DFT results

trigonal K₃NaCr₂O₈ by PBEsol => mean atomic volume 15.7 Å^3/atom; vs lab value: volume 15.96 Å³/atom (diffraction)